Computed values

When C6H2B2Cl2O4 (P-1) is calculated with HSE06+D3(BJ), the V/N is 13.3 Å^3/atom. In experiments on it, the volume is 13.04 Å³/atom (100 K, diffraction).
We ran GGA-PBEsol on FeNi3S4 (I-42m) and found that its DOS within ~0.2 eV of E_F is 0.905 states/eV per atom.